First-principles data

Al₂MoRh (#123) by PET-OMat-S (machine-learned potential) -> Hill-averaged shear modulus GH 68.55 GPa, VRH Young's modulus 181.3 GPa, elastic stiffness coefficient c11 293.6 GPa, elastic stiffness coefficient c12 67.53 GPa, elastic stiffness coefficient c13 141.2 GPa, elastic stiffness coefficient c33 249.0 GPa
wurtzite CdTe by LDA -> Hill-averaged shear modulus GH 14.78 GPa, VRH Young's modulus 40.05 GPa, elastic stiffness coefficient c11 66.93 GPa, elastic stiffness coefficient c12 38.39 GPa, elastic stiffness coefficient c13 31.43 GPa [measured: CdTe (F-43m): shear modulus 14.2 GPa; CdTe (zincblende, F-43m): Young's modulus 37 GPa]
BiLi₆NaO₆ (#166) by MACE-MPA-0 (machine-learned potential) -> Hill-averaged shear modulus GH 29.94 GPa, VRH Young's modulus 80.54 GPa, elastic stiffness coefficient c11 133.5 GPa, elastic stiffness coefficient c12 69.98 GPa, elastic stiffness coefficient c13 50.15 GPa, elastic stiffness coefficient c33 174.6 GPa
AgScF₄ (#166) by SevenNet-0 (machine-learned potential) -> Hill-averaged shear modulus GH 13.01 GPa, VRH Young's modulus 36.85 GPa, elastic stiffness coefficient c11 100.9 GPa, elastic stiffness coefficient c12 81.28 GPa, elastic stiffness coefficient c13 52.35 GPa, elastic stiffness coefficient c33 95.04 GPa
PdZrSi₂ (#31) by PET-OMat-S (machine-learned potential) -> Hill-averaged shear modulus GH 52.92 GPa, VRH Young's modulus 141.4 GPa, ν (Hill average) 0.336, polycrystalline longitudinal elastic wave velocity vl 5.681 km/s, transverse sound velocity vt of the polycrystalline aggregate 2.825 km/s, elastic Debye temperature θD 375.4 K
AlGa₅P₅Sb (#156) by GFN1-xTB (tight binding) -> Hill-averaged shear modulus GH 24.84 GPa, VRH Young's modulus 66.33 GPa, elastic stiffness coefficient c11 98.32 GPa, elastic stiffness coefficient c12 64.94 GPa, elastic stiffness coefficient c13 34.05 GPa, elastic stiffness coefficient c33 142.2 GPa
AlIn₂P₂As (#156) by MACE-MPA-0 (machine-learned potential) -> Hill-averaged shear modulus GH 29.14 GPa, VRH Young's modulus 77.05 GPa, elastic stiffness coefficient c11 121.0 GPa, elastic stiffness coefficient c12 53.59 GPa, elastic stiffness coefficient c13 42.68 GPa, elastic stiffness coefficient c33 129.4 GPa
Ti₅NbC₂N₂ (#5) by GFN1-xTB (tight binding) -> Hill-averaged shear modulus GH 97.98 GPa, VRH Young's modulus 254.9 GPa, ν (Hill average) 0.301, polycrystalline longitudinal elastic wave velocity vl 7.565 km/s, transverse sound velocity vt of the polycrystalline aggregate 4.038 km/s, elastic Debye temperature θD 611.0 K
Al₂GaN₃ (#156) by SevenNet-0 (machine-learned potential) -> Hill-averaged shear modulus GH 96.79 GPa, VRH Young's modulus 249.1 GPa, elastic stiffness coefficient c11 359.9 GPa, elastic stiffness coefficient c12 129.8 GPa, elastic stiffness coefficient c13 95.50 GPa, elastic stiffness coefficient c33 390.1 GPa
CdZn5S6 (P3m1) by r2SCAN -> Hill-averaged shear modulus GH 30.42 GPa, VRH Young's modulus 80.25 GPa, elastic stiffness coefficient c11 114.9 GPa, elastic stiffness coefficient c12 55.15 GPa, elastic stiffness coefficient c13 45.20 GPa
Ni₂PtCoFe₄ (#123) by EAM (force field) -> Hill-averaged shear modulus GH 44.98 GPa, VRH Young's modulus 123.1 GPa, elastic stiffness coefficient c11 173.8 GPa, elastic stiffness coefficient c12 149.2 GPa, elastic stiffness coefficient c13 146.5 GPa, elastic stiffness coefficient c33 173.9 GPa
InSbSeTe₂ (#160) by PET-MAD-S 1.6+D3(BJ) (machine-learned potential) -> Hill-averaged shear modulus GH 7.53 GPa, VRH Young's modulus 20.91 GPa, elastic stiffness coefficient c11 59.98 GPa, elastic stiffness coefficient c12 37.71 GPa, elastic stiffness coefficient c13 17.10 GPa, elastic stiffness coefficient c33 35.33 GPa
zinc-blende SiC by optB86b-vdW -> Hill-averaged shear modulus GH 185.4 GPa, VRH Young's modulus 431.9 GPa, elastic stiffness coefficient c11 383.7 GPa, elastic stiffness coefficient c12 130.3 GPa, elastic stiffness coefficient c44 239.3 GPa [measured: shear modulus 168.3 GPa (β, cubic), Young's modulus 450 GPa (polycrystal, CVD, average of commercial grades), C11 395 GPa (3C, single crystal), C12 142 GPa (cubic), C44 256 GPa (zinc blende (3C, beta), quoted earlier experiment)]
NbAlO₄ (#51) by MACE-MPA-0 (machine-learned potential) -> Hill-averaged shear modulus GH 25.73 GPa, VRH Young's modulus 65.22 GPa, ν (Hill average) 0.267, polycrystalline longitudinal elastic wave velocity vl 4.650 km/s, transverse sound velocity vt of the polycrystalline aggregate 2.620 km/s, elastic Debye temperature θD 363.8 K
ordered W₀.₇₅Mo₀.₂₅S₂ (#187) by GFN1-xTB (tight binding) (remark: doubtful: it relaxed to a cell whose proportions differ from the given one's by over 8%) -> Hill-averaged shear modulus GH 34.11 GPa, VRH Young's modulus 86.29 GPa, elastic stiffness coefficient c11 191.3 GPa, elastic stiffness coefficient c12 39.35 GPa, elastic stiffness coefficient c13 13.77 GPa
BaSrHfGeO6 (F-43m) by MACE-MPA-0 (machine-learned potential) -> Hill-averaged shear modulus GH 98.76 GPa, VRH Young's modulus 245.6 GPa, elastic stiffness coefficient c11 276.5 GPa, elastic stiffness coefficient c12 100.8 GPa, elastic stiffness coefficient c44 106.8 GPa, ν (Hill average) 0.243
TaK₂SbO₆ (#123) by MACE-MPA-0 (machine-learned potential) -> Hill-averaged shear modulus GH 109.8 GPa, VRH Young's modulus 266.9 GPa, ν (Hill average) 0.216, polycrystalline longitudinal elastic wave velocity vl 7.066 km/s, transverse sound velocity vt of the polycrystalline aggregate 4.253 km/s, elastic Debye temperature θD 594.7 K
TiGa3N4 (Pm-3m) by GFN1-xTB (tight binding) -> Hill-averaged shear modulus GH 76.02 GPa, VRH Young's modulus 187.8 GPa, elastic stiffness coefficient c11 225.3 GPa, elastic stiffness coefficient c12 64.62 GPa, elastic stiffness coefficient c44 73.26 GPa, ν (Hill average) 0.235
PbBi₂Ca (#123) by PET-OMat-S (machine-learned potential) -> Hill-averaged shear modulus GH 9.59 GPa, VRH Young's modulus 26.55 GPa, elastic stiffness coefficient c11 45.40 GPa, elastic stiffness coefficient c12 34.66 GPa, elastic stiffness coefficient c13 33.99 GPa, elastic stiffness coefficient c33 48.56 GPa
B1 AgBr, initial structure: rock salt by PET-OMAD-S (machine-learned potential) -> Hill-averaged shear modulus GH 9.37 GPa, VRH Young's modulus 26.48 GPa, elastic stiffness coefficient c11 74.33 GPa, elastic stiffness coefficient c12 38.92 GPa, elastic stiffness coefficient c44 5.94 GPa, ν (Hill average) 0.413 [measured: shear modulus 8.8 GPa, Young's modulus 25.3 GPa, C11 56.1 GPa (NaCl type, single crystal, 300 K), C12 33 GPa (single crystal, 293 K, ultrasonic), C44 7.2 GPa (300 K), Poisson's ratio 0.398 (rock salt, 298 K, Hill average of single-crystal constants, ultrasonic pulse)]
Ge5SnN8 (R-3m) by SevenNet-l3i5+D3(BJ) (machine-learned potential) -> Hill-averaged shear modulus GH 125.2 GPa, VRH Young's modulus 314.3 GPa, elastic stiffness coefficient c11 394.4 GPa, elastic stiffness coefficient c12 132.6 GPa, elastic stiffness coefficient c13 114.9 GPa, elastic stiffness coefficient c33 409.5 GPa
Mo₅ZrN₆ (#12) by PET-OMAD-S (machine-learned potential) -> Hill-averaged shear modulus GH 185.5 GPa, VRH Young's modulus 466.8 GPa, ν (Hill average) 0.258, polycrystalline longitudinal elastic wave velocity vl 7.980 km/s, transverse sound velocity vt of the polycrystalline aggregate 4.555 km/s, elastic Debye temperature θD 696.3 K
GaAlMg₃O₆ (#160) by SevenNet-l3i5 (machine-learned potential) -> Hill-averaged shear modulus GH 47.55 GPa, VRH Young's modulus 129.0 GPa, elastic stiffness coefficient c11 217.1 GPa, elastic stiffness coefficient c12 151.2 GPa, elastic stiffness coefficient c13 89.09 GPa, elastic stiffness coefficient c33 255.0 GPa
NbC (#187) by MACE-MPA-0 (machine-learned potential) -> Hill-averaged shear modulus GH 81.64 GPa, VRH Young's modulus 226.7 GPa, elastic stiffness coefficient c11 469.6 GPa, elastic stiffness coefficient c12 272.1 GPa, elastic stiffness coefficient c13 247.5 GPa, elastic stiffness coefficient c33 584.0 GPa [measured: NbC (B1, Fm-3m): shear modulus 188 GPa (300 K); NbC (Fm-3m): Young's modulus 580 GPa]